Task: estimate the HSE06 result for NaAlAsH (space group P63mc) (+2% uniaxial strain along [11-20], other dimensions held).
Answer: theoretical electronic band gap 2.66 eV

Q: What does r2SCAN give for GaAl4N2P3 (space group I-4m2) (-3.6% biaxial strain in the (001) plane)?
A: The theoretical electronic band gap is 0.00 eV.

Q: What does r2SCAN give for YPt2Au3 (space group Imm2)?
A: The volume per atom is 18.6 Å^3/atom.

Q: What does evGW0@r2SCAN give for As1 B5 N3 P1 (space group Imm2, #44) (at 4 GPa)?
A: The theoretical electronic band gap is 1.32 eV.

Task: estimate the LDA result for Cd1 Ir1 Ni1 Pb1 (space group F-43m, #216).
Answer: E<sub>form</sub> 0.27 eV per atom

Q: What does r2SCAN give for Al3 Co6 Ga1 Sr2 (space group P-6m2, #187)?
A: The DOS near E<sub>F</sub> (about ±0.4 eV) is 0.530 states/eV per atom, the spin polarization near E<sub>F</sub> is -38.87 %, the highest zone-center phonon frequency of the computed cell is 373.4 cm-1, the largest local magnetic moment (spin contribution) is 1.474 μ_B and the formation energy referenced to the P6/mmm phases of SrCo<sub>3</sub>Ga<sub>2</sub> and SrCo<sub>3</sub>Al<sub>2</sub> is 1.517 meV per atom.

Q: What does r2SCAN give for Au2AgZn (space group P4/mmm) (at 9 GPa) (remark: without LO-TO splitting)?
A: The highest-frequency Γ mode without LO–TO splitting is 194 cm-1.

Q: What does PET-OMat-S (machine-learned potential) give for La1 Pd1 Si1 (space group I4<sub>1</sub>md, #109) (+2.25% uniaxial strain along [110], other dimensions held)?
A: The lowest ω<sub>opt</sub>(Γ) (< 0 if imaginary) is 62.40 cm-1.

Task: estimate the HSEsol result for Co1 Si1 Ti2 (space group F-43m, #216) (on the lattice of Ti2CoGa) (remark: doubtful).
Answer: theoretical electronic band gap 0.58 eV

Q: What does HSE06 give for NaCl-type CdSe (at 2 GPa)?
A: The volume per atom is 22.4 Å^3/atom.
Experimentally, CdSe (P63mc) at ambient pressure has a volume of 28.05 Å³/atom (diffraction).

Q: What does r2SCAN+D3(BJ) give for cubic CaSiO3 perovskite (space group Pm-3m)?
A: The average high-frequency dielectric constant is 3.545, the polarization-averaged long-wavelength refractive index is 1.883 and the extraordinary minus ordinary refractive index is 0.000.
Experiment gives CaSiO3 (wollastonite, P-1) a refractive index of 1.63 (at 589 nm, single value) and a size of the birefringence of 0.0135 (single crystal, average value for the natural mineral).

Q: What does LDA give for F6 Si1 Zn1 (space group Fm-3m, #225)?
A: The volume per atom is 12.3 Å^3/atom.

Task: estimate the SCAN result for Ga2 La1 Mg1 (space group P4/mmm, #123).
Answer: volume per atom 23.1 Å^3/atom

Task: estimate the r2SCAN result for Li2 Se2 Sn1 Te2 Zn1 (space group C2, #5) (on the lattice of Li2CdSnSe2Te2).
Answer: mean nearest-neighbour distance 2.602 Å and mean distance d<sub>avg</sub> of the 4 nearest atoms from the Zn site 2.628 Å

Task: estimate the r2SCAN result for Se1 Te5 Zn6 (space group R3, #146).
Answer: volume per atom 27.6 Å^3/atom

Task: estimate the PBEsol result for Al1 C1 Zr2 (space group R-3m, #166) (on the lattice of Zr2GaC).
Answer: bulk resistivity at room temperature 22.0 μΩ cm

Q: What does MACE-MPA-0 (machine-learned potential) give for Ga2 Pd4 Sc1 Zr1 (space group P-6m2, #187)?
A: The lowest ω<sub>opt</sub>(Γ) (< 0 if imaginary) is 55.46 cm-1.

Task: estimate the r2SCAN result for Au1 Ca2 Cu1 (space group P4/mmm, #123).
Answer: basal-plane ρλ 9.186 10⁻¹⁶ Ω m² and ρλ along the c-axis 9.233 10⁻¹⁶ Ω m²

Q: What does r2SCAN give for As4 Mg1 Pb2 Zn1 (space group I-4, #82) (remark: without LO-TO splitting)?
A: The highest-frequency Γ mode without LO–TO splitting is 302 cm-1.

Q: What does PBEsol0 give for Hg2 Pb3 Se1 Te4 (space group R-3m, #166)?
A: The theoretical electronic band gap is 0.39 eV.

Task: estimate the HSE06 result for SrYAl4 (space group F-43m).
Answer: E<sub>form</sub> -0.39 eV per atom

Q: What does r2SCAN give for Cu5 Ge1 (space group R32, #155) (+2.4% biaxial strain in the (0001) plane)?
A: The out-of-plane strain normal to (0001) is -1.835 %.

Task: estimate the r2SCAN result for I6 Mg1 Rb1 Sb1 (space group P312, #149).
Answer: theoretical electronic band gap 2.78 eV

Q: What does PET-OMat-S (machine-learned potential) give for Cl2 H1 K3 (space group P-3m1, #164) (-1.5% uniaxial strain along [11-20])?
A: The strain energy is 0.390 meV per atom and the applied uniaxial stress (σ > 0 for tension) is -0.286 GPa.

Task: estimate the LDA result for Hf1 Pt2 Se5 Te1 (space group Cm, #8).
Answer: hole effective mass (harmonic mean over directions) 0.673 m₀

Task: estimate the r2SCAN result for Ti10CdIn (space group C2/m) (-2% uniaxial strain along [100]).
Answer: lattice parameter a 8.191 Å, lattice parameter b 8.339 Å, c 6.539 Å, mass per unit volume 5.526 g cm⁻³, mean nearest-neighbour distance 2.862 Å and shortest Cd–neighbor distance in the first coordination shell 2.922 Å

Q: What does PBEsol give for As4 B2 In3 N1 (space group R3m, #160)?
A: The lowest ω<sub>opt</sub>(Γ) (< 0 if imaginary) is 28.13 cm-1.

Q: What does PBEsol+SOC give for Mg3Ti4Al (space group P4/mmm) (on the lattice of Mg3Sc4Al) (remark: doubtful)?
A: The DOS near E<sub>F</sub> (about ±0.2 eV) is 1.098 states/eV per atom, the largest local magnetic moment (spin contribution) is 0.843 μ_B and the maximum on-site orbital magnetic moment (absolute value) is 0.018 μ_B.

Q: What does WC give for wurtzite SiGe (space group P6<sub>3</sub>mc, #186) (remark: without LO-TO splitting)?
A: The highest-frequency Γ mode without LO–TO splitting is 407 cm-1.
Experiment gives Si0.5Ge0.5 (diamond-type random alloy, Fd-3m) a highest zone-centre phonon of 490 cm⁻¹ (film, 300 K, Raman scattering).

Task: estimate the PBE0 result for CsRb2As (space group Fm-3m).
Answer: theoretical minimum direct band gap 1.966 eV

Q: What does PET-OMAD-S (machine-learned potential) give for TiRu2PtAl2 (space group Cmmm)?
A: The Voigt–Reuss–Hill shear modulus is 107.9 GPa, the Young's modulus (Voigt–Reuss–Hill average) is 275.1 GPa, the Poisson's ratio ν<sub>H</sub> in the Hill approximation is 0.275, the longitudinal wave velocity of the polycrystalline aggregate is 5.881 km s⁻¹, the transverse wave speed c<sub>T</sub> in a polycrystalline solid is 3.277 km s⁻¹ and the Debye temperature from elastic constants is 453.5 K.

Task: estimate the r2SCAN+rVV10 result for Ge3O4 (space group P21/c).
Answer: volume per atom 12.7 Å^3/atom